YAl in Pm-3m
functional: GGA-PBEsol
V/N: 22.7 Å3/atom

trigonal AgSnGaF6 in P312, No. 149
functional: SevenNet-0 (machine-learned potential)
V/N: 15.9 Å3/atom

wurtzite BP, -0.8% uniaxial strain along [11-20]
functional: LDA
V/N: 11.3 Å3/atom
experimental value: unstrained BP (F-43m): volume = 11.68 Å³/atom (diffraction)

In2AlGa3Sb6 in P1
functional: MACE-MPA-0 (machine-learned potential)
V/N: 31.8 Å3/atom

tetragonal Sc3Ru2Ni in P4/mmm, No. 123
functional: LDA
V/N: 15.2 Å3/atom

rhombohedral Ga3BP4 in R3m, No. 160, -1% uniaxial strain along [0001]
functional: BEEF-vdW
V/N: 18.6 Å3/atom

tetragonal SrAgPdSi2 in I-4m2, No. 119
functional: r2SCAN+SOC
V/N: 19.2 Å3/atom

tetragonal Li2MgGeS4 in I-4, No. 82
functional: GGA-PBEsol
V/N: 20.6 Å3/atom

cubic Ag4ICl3 in Pm-3m, No. 221
functional: GFN1-xTB (tight binding)
V/N: 23.7 Å3/atom

monoclinic Ni5PtB6 in Cm, No. 8
functional: GGA-PBEsol
V/N: 9.1 Å3/atom

triclinic Ag4SnGe in P1, No. 1
functional: GGA-PBEsol
V/N: 18.1 Å3/atom

orthorhombic Zr4AgAl3 in Pmmm, No. 47
functional: TPSS
V/N: 19.2 Å3/atom